compound  symmetry  system  method  remark  V/N [Å³ per atom]  lab value
Ti$_3$ZrO$_8$  Pm  under uniaxial strain of -1% in the [100] direction  PBEsol  -  17.4  -
Ge$_2$NPO  Cc  (001) in-plane biaxial strain of +2.4%  PBEsol  -  17.1  -
BiSbSe$_3$  R3m  at p = 8 GPa  PBEsol  -  23.1  -
MoTi  R-3m  -  PBE  -  16.4  -
β-niobyl phosphate  Pnma  under uniaxial strain of -2% in the [100] direction  PET-OMat-S+D3(BJ) (machine-learned potential)  -  14.9  unstrained NbPO5 (Pnma): volume = 14.25 Å³/atom (diffraction)
SnGe$_2$SiO$_8$  Immm  under uniaxial strain of +3% in the [001] direction  SevenNet-0 (machine-learned potential)  -  10.3  -
Zr$_2$SrBaO$_6$  R3m  -  MACE-MPA-0 (machine-learned potential)  -  15.1  -
magnesium germanium nitride (MgGeN$_2$)  P2$_1$/c  (010) in-plane biaxial strain of +2%  PBE  -  13.3  -
cubic CoZrF6  Fm-3m  -  r2SCAN+rVV10  -  16.2  volume = 15.93 Å³/atom (diffraction)
ZrCo2  Fd-3m  -  LDA  -  12.7  volume = 13.89 Å³/atom (diffraction)
YSc3GaN5  R3m  -  PET-OMat-S (machine-learned potential)  -  11.8  -
L12 PtCu$_3$  -  -  PBEsol  -  12.4  -
CdMg$_3$O$_4$  Pm-3m  (001) in-plane biaxial strain of -2%  r2SCAN  -  10.3  -
AlGa$_5$N$_6$  P31m  (0001) in-plane biaxial strain of +1.5%  PET-OMat-S+D3(BJ) (machine-learned potential)  -  11.6  -
hcp Mg  P63/mmc  +3% biaxial strain in the (10-10) plane  PBE  -  23.7  unstrained Mg (P63/mmc): volume = 23.79 Å³/atom (diffraction)
MoTa$_2$Si$_6$  I4/mmm  -  LDA  -  13.8  -
Al$_3$B$_5$N$_8$  Pmm2  at p = 2 GPa  rev-vdW-DF2  -  10.2  -
rutile titanium(IV) oxide  P4$_2$/mnm  -  PBE  -  10.7  volume = 10.41 Å³/atom (diffraction)
ZnCdSSe  Pmm2  at p = 0.5 GPa  PBE+D3(BJ)  -  23.7  -
GeSb$_2$SeTe$_3$  Imm2  at p = 3 GPa  PET-MAD-S 1.6 (machine-learned potential)  -  29.2  -
cubic aluminium arsenide  -  -  PET-OMat-S (machine-learned potential)  -  23.6  volume = 22.67 Å³/atom (diffraction)
IrGe  Pnma  (001) in-plane biaxial strain of +1%  optB88-vdW  -  16.5  unstrained IrGe (Pnma): volume = 15.37 Å³/atom (diffraction)
HfN  P63mc  -  PET-OMAD-S (machine-learned potential)  -  14.3  HfN (Fm-3m): volume = 11.53 Å³/atom (diffraction)
FeCrAs$_2$  P-3m1  (0001) in-plane biaxial strain of +1%  MACE-MPA-0 (machine-learned potential)  doubtful: it relaxed to a cell whose proportions differ from the given one's by over 8%  15.2  -